DFT results

Calculations on CGeTi2 MAX phase with r2SCANh yield a cell length a of 3.066 angstrom and a lattice parameter c of 12.941 angstrom. In the lab, CGeTi2 (P63/mmc) shows a = 3.079 Å (powder).